DFT results

Task: estimate the HSE06 hybrid DFT result for tetragonal AlBN2 (I-42d).
Answer: theoretical minimum direct band gap 4.17 eV

Q: What does HSE06 hybrid DFT give for triclinic BaPbSiO3(SeO3) (P1)?
A: The theoretical minimum direct band gap is 5.12 eV.

Q: What does HSE06 hybrid DFT give for CaSc2ThO6 (Pmn21)?
A: The theoretical minimum direct band gap is 5.94 eV.

Q: What does r2SCANh give for rhombohedral Li2TaSbO6 (R-3)?
A: The theoretical minimum direct band gap is 5.23 eV, the density ρ is 6.59 g/cc and the energy relative to the most stable decomposition products is 16 meV per atom.

Task: estimate the HSEsol result for KGaI4 (P21/c).
Answer: theoretical minimum direct band gap 3.81 eV, density ρ 3.91 g/cc and energy relative to the most stable decomposition products -59 meV per atom

Task: estimate the HSE06 hybrid DFT result for orthorhombic NaCu2O2 (Pnma).
Answer: theoretical minimum direct band gap 2.77 eV

Task: estimate the r2SCAN meta-GGA result for monoclinic NaVTcO5 (C2/c).
Answer: theoretical minimum direct band gap 0.69 eV

Task: estimate the HSE06 hybrid DFT result for orthorhombic KCuO (Cmcm).
Answer: theoretical minimum direct band gap 2.56 eV, density ρ 2.98 g/cc and energy relative to the most stable decomposition products 17 meV per atom
As measured, KCuO (KAgO type, I-4m2) has a density of 3.32 g/cm³ (X-ray density).

Q: What does r2SCANh give for trigonal BaGe2S5 (P31m)?
A: The theoretical minimum direct band gap is 2.72 eV, the density ρ is 3.70 g/cc and the energy relative to the most stable decomposition products is 48 meV per atom.
As measured, BaGe2S5 (cubic, Fd-3m) has a density of 3.55 g/cm³ (calculated from X-ray cell).

Task: estimate the r2SCANh result for tetragonal rubidium indium selenide (I-42d).
Answer: theoretical minimum direct band gap 2.36 eV, density ρ 4.36 g/cc and energy relative to the most stable decomposition products 50 meV per atom

Q: What does PBE0 give for monoclinic dipotassium magnesium dicarbonate (Cm)?
A: The theoretical minimum direct band gap is 6.79 eV and the density ρ is 2.50 g/cc.
Measurements on K2Mg(CO3)2 (R-3m) find a density of 2.671 g/cm³ (single crystal).

Q: What does HSE06 hybrid DFT give for LiBiO2 (Ibam)?
A: The theoretical minimum direct band gap is 3.33 eV.

Q: What does HSE06 hybrid DFT give for trigonal rubidium hexafluorohafnate(IV) (P-3m1)?
A: The theoretical minimum direct band gap is 9.30 eV, the density ρ is 4.72 g/cc and the energy relative to the most stable decomposition products is -17 meV per atom.

Q: What does r2SCAN+rVV10 give for CsNb2O4F3 (Fmm2)?
A: The theoretical minimum direct band gap is 3.63 eV.

Q: What does HSE06 hybrid DFT give for trigonal Tl2Hf5Se8Br6 (P-3)?
A: The theoretical minimum direct band gap is 1.25 eV.

Q: What does r2SCAN+U give for Fe5O8 (P-1)?
A: The theoretical minimum direct band gap is 0.24 eV.

Task: estimate the HSE06 hybrid DFT result for rhombohedral thallium bismuth ditelluride (R-3m).
Answer: theoretical minimum direct band gap 0.79 eV, density ρ 7.81 g/cc and energy relative to the most stable decomposition products -44 meV per atom
In the lab, it shows a density of 8.06 g/cm³.

Task: estimate the HSE06 hybrid DFT result for monoclinic PtIBr (Cm).
Answer: theoretical minimum direct band gap 2.03 eV

Q: What does HSEsol give for cubic rubidium tin tribromide?
A: The theoretical minimum direct band gap is 0.59 eV, the theoretical electronic band gap Eg with SOC included is 0.20 eV, the density ρ is 3.86 g/cc and the energy relative to the most stable decomposition products is 43 meV per atom.

Q: What does r2SCANh give for orthorhombic LaBiO2Cl2 (Pmma)?
A: The theoretical minimum direct band gap is 5.22 eV and the density ρ is 6.46 g/cc.

Q: What does HSE06 hybrid DFT give for monoclinic Sm30O44(O2) (C2/m) (remark: 4f levels left out)?
A: The theoretical minimum direct band gap is 5.01 eV.

Task: estimate the PBE0 result for BeCO3 (Ama2).
Answer: theoretical minimum direct band gap 8.97 eV, density ρ 2.24 g/cc and energy relative to the most stable decomposition products -61 meV per atom

Task: estimate the HSEsol result for monoclinic Cs2CaSnBr6 (P21/c).
Answer: theoretical minimum direct band gap 3.90 eV, theoretical electronic band gap Eg with SOC included 3.74 eV, density ρ 4.07 g/cc and energy relative to the most stable decomposition products 13 meV per atom

Q: What does HSE06 hybrid DFT give for tetragonal Tl3Zn2F7 (I4/mmm)?
A: The theoretical minimum direct band gap is 4.83 eV.

Q: What does HSE06 hybrid DFT give for tetragonal thorium nitride chloride (P4/nmm)?
A: The theoretical minimum direct band gap is 4.08 eV, the density ρ is 8.05 g/cc and the energy relative to the most stable decomposition products is -299 meV per atom.

Q: What does HSE06 hybrid DFT give for tetragonal lead bromide fluoride (P4/nmm)?
A: The theoretical minimum direct band gap is 3.59 eV, the density ρ is 7.32 g/cc and the energy relative to the most stable decomposition products is -19 meV per atom.

Q: What does HSE06 hybrid DFT give for orthorhombic CsAgO (Cmcm)?
A: The theoretical minimum direct band gap is 2.76 eV.

Q: What does PBE0 give for monoclinic RbTcF4 (C2/c)?
A: The theoretical minimum direct band gap is 5.28 eV and the density ρ is 3.90 g/cc.

Q: What does DFT (PBE) give for ZnIn2S4 (P63mc)?
A: The theoretical minimum direct band gap is 0.11 eV.
In the lab, ZnIn2S4 (P63mc) shows a band gap of 2.46 eV (powder, diffuse reflectance).

Task: estimate the r2SCAN+U result for rhombohedral MgV5O6 (R-3m).
Answer: theoretical minimum direct band gap 2.42 eV

Q: What does HSE06 hybrid DFT give for orthorhombic CoAlO2(OH)2 (Pmn21)?
A: The theoretical minimum direct band gap is 3.63 eV.

Task: estimate the r2SCAN+U result for orthorhombic potassium trifluoromanganate (Cmcm).
Answer: theoretical minimum direct band gap 4.20 eV